Calculated properties

formula, symmetry, system, functional, remark, volume [Å^3/atom], measured
alpha-WP2, -, under biaxial strain of -1.5% in the (100) plane, PBEsol, -, 14, unstrained WP2 (C2/m): volume = 14.60 Å³/atom (diffraction)
AlB2-type ZrB2, No. 191, -, LAK, -, 10, volume = 10.18 Å³/atom (diffraction)
Zn4TeSe3, Cm, -, HSE06, -, 29, -
KCd4Sb3 (potassium cadmium antimonide), No. 123, -, PBEsol, -, 30, -
cubic AlN, No. 216, external pressure of 4 GPa, PET-OMat-S (machine-learned potential), -, 10, AlN (P63mc) at ambient pressure: volume = 10.43 Å³/atom (diffraction)
ordered Ba0.8Sr0.2Te, No. 139, -, PBEsol, -, 41, -
Si5C, P3m1, -, HSE06, -, 17, -
GaAlB2Sb4, Pmm2, +2% biaxial strain in the (001) plane, PBEsol, -, 24, -
TiP-type ZrAs, -, external pressure of 10 GPa, HSE06, -, 19, ZrAs (P63/mmc) at ambient pressure: volume = 20.16 Å³/atom (diffraction)
Ca2AsPS6, No. 146, -, rVV10, -, 24, -
LiMgSb (lithium magnesium antimonide), No. 186, -, PBEsol, -, 24, -
LaIr2P2 (lanthanum iridium phosphide), No. 139, external pressure of 6 GPa, CHGNet 0.3.0 (machine-learned potential), doubtful: it relaxed to a cell whose proportions differ from the given one's by over 8%, 17, -
AlGaN2, R-3m, -, PBEsol, -, 9, -
TlTeS, P1, +2.25% biaxial strain in the (001) plane, r2SCAN+SOC, -, 32, -
Nb-Ir-Ag-Pt compound NbIrAgPt, No. 47, -, PBEsol, -, 16, -
AlBP2, No. 160, -, LDA, -, 16, -